According to r2SCAN, Pd<sub>4</sub>AuIn (C2/m, monoclinic) (-1.6% (001) biaxial strain) has a lattice parameter a of 8.788 Å, a b lattice parameter of 3.887 Å, a unit-cell parameter c of 5.870 Å, a density of 12.79 g/cc, a mean nearest-neighbor separation of 2.778 Å and a minimum first-shell distance around In of 2.770 Å. According to optB88-vdW, LaScAl<sub>2</sub>O<sub>6</sub> (P-3m1, trigonal) (under uniaxial strain of +0.5% in the [11-20] direction) has a calculated lowest direct bandgap of 3.891 eV. According to HISS, CeGd<sub>2</sub>In<sub>3</sub> (P4/mmm, tetragonal) has a DOS near E<sub>F</sub> (about ±0.2 eV) of 0.521 states/eV per atom, a spin polarisation of the electronic states near the Fermi level of 39.39 % and a maximum atom-resolved spin moment of 7.352 Bohr magnetons. According to PBEsol, Bi<sub>3</sub>O<sub>4</sub>Cl (P4/mmm, tetragonal) (cell parameters taken from Bi<sub>3</sub>O<sub>4</sub>Br) has a C33 of 66.65 GPa, a C44 of 9.12 GPa and a Voigt-Reuss-Hill Poisson ratio ν<sub>VRH</sub> of 0.313. According to r2SCAN, MnSb<sub>4</sub>Se<sub>7</sub> (C2/m, monoclinic) (120° spin spiral) (remark: doubtful) has a relative total energy (ferromagnetic start = 0) of -1.491 meV per Mn atom. According to r2SCAN, PbZrO3 (Amm2) has a cell volume per atom of 14.7 Å³/atom. As measured, PbZrO3 (Amm2) has a volume of 14.36 Å³/atom (diffraction). At the r2SCAN level, ZrMoSi (P-62m, hexagonal) shows a DOS near E<sub>F</sub> (about ±0.2 eV) of 1.038 states/eV per atom and a total energy with respect to the Pnma structure of 94.84 meV/atom. At the PBEsol level, CsNa<sub>2</sub>Bi (Fm-3m, cubic) (remark: without LO-TO splitting) shows an ω<sub>max</sub>(Γ) of 117 1/cm. According to PBEsol+DMFT, VO<sub>2</sub> (Pa-3, cubic) (cell parameters taken from SnO<sub>2</sub>) has a calculated electronic band gap of 0.00 eV. Experimentally, unstrained VO2 (P21/c) has a band gap of 0.6 eV (298 K). At the HSE06 level, LiSc<sub>4</sub>Ru<sub>2</sub> (R-3m, rhombohedral) (remark: without LO-TO splitting) shows an ω<sub>max</sub>(Γ) of 412 1/cm. At the PBEsol level, Ag<sub>3</sub>AlGa<sub>2</sub>S<sub>6</sub> (P31c, trigonal) shows an optical absorption threshold at 10 per micron of 2.063 eV, a R at 589 nm of 34.52 %, an optical constant n at 589 nm of 3.769, an Im(ñ) at 589 nm of 0.529, an optical constant n at 193 nm of 2.364 and an Im(ñ) at 193 nm of 2.183. According to BEEF-vdW, Au<sub>5</sub>In<sub>2</sub>Sn<sub>2</sub> (P-3m1, trigonal) (under 2 GPa pressure) (remark: doubtful) has a DOS near E<sub>F</sub> (about ±0.2 eV) of 0.347 states/eV per atom. According to vdW-DF3-opt2, Zr4MoN4 (I4/m) has a DOS near E<sub>F</sub> (about ±0.2 eV) of 0.238 states/eV per atom. According to PBEsol, TiFe<sub>2</sub>Cd (P4/mmm, tetragonal) (remark: doubtful) has a C12 of 110.9 GPa, a C13 of 98.82 GPa, a C33 of 209.1 GPa, a C44 of 80.88 GPa, a maximum atom-resolved spin moment of 1.616 Bohr magnetons and a Voigt-Reuss-Hill Poisson ratio ν<sub>VRH</sub> of 0.288. At the HSE06 level, GdCoGe3 (I4mm) (on the lattice of LaCoGe3) shows a net magnetization of 1.38 μB per atom. According to r2SCAN+D3(BJ), C<sub>20</sub>H<sub>28</sub>I<sub>2</sub>O<sub>4</sub> (P2<sub>1</sub>/c, monoclinic) (remark: without LO-TO splitting) has an ω<sub>max</sub>(Γ) of 3197 1/cm. According to HSE06, LaNi<sub>2</sub>Ge (Cmcm, orthorhombic) (-1.6% (001) biaxial strain) has a calculated electronic band gap of 0.00 eV. At the PBEsol level, Cu<sub>3</sub>Ag<sub>2</sub>In (C2, monoclinic) shows an average distance from the Cu site to its 12 nearest neighbors of 2.771 Å. According to HSE06, AlGa4NP4 (P1) (-2.4% biaxial strain in the (001) plane) has a longest center-to-vertex distance in the P coordination polyhedron of 2.360 Å and an out-of-plane strain ε<sub>⊥</sub> for the (001) orientation of 1.785 %. According to MACE-MPA-0 (machine-learned potential), InAl<sub>3</sub>NAs<sub>3</sub> (Pmm2, orthorhombic) has an isotropic shear modulus μ (Hill approximation) of 27.61 GPa, an E<sub>Hill</sub> of 74.65 GPa, a Voigt-Reuss-Hill Poisson ratio ν<sub>VRH</sub> of 0.352, a Vickers hardness H<sub>V</sub> from an empirical formula of 4.169 GPa, an aggregate compressional wave velocity V<sub>P</sub> of 5.239 km/s and a transverse elastic wave velocity in the polycrystal of 2.504 km/s. At the PET-OMat-S (machine-learned potential) level, YSc<sub>2</sub>Al<sub>2</sub>N<sub>5</sub> (C2/m, monoclinic) (+0.5% (001) biaxial strain) shows a strain energy of 0.739 meV/atom and a mean in-plane stress (negative in compression) of 2.140 GPa. According to HISS, Mo<sub>4</sub>AuGeC<sub>2</sub> (P-6m2, hexagonal) (under uniaxial strain of -2.4% in the [11-20] direction) has a cell volume per atom of 13.1 Å³/atom. At the Stillinger-Weber (force field) level, Hg<sub>3</sub>Zn<sub>3</sub>SSe<sub>5</sub> (P3m1, trigonal) shows a lowest optical phonon frequency at Γ (imaginary shown as negative) of 26.60 1/cm. At the LDA level, full-Heusler Co<sub>2</sub>MnGa shows a net magnetization of 1.02 μB per atom. Experimentally, it has a saturation moment per atom of 1.01 μB (cubic Heusler).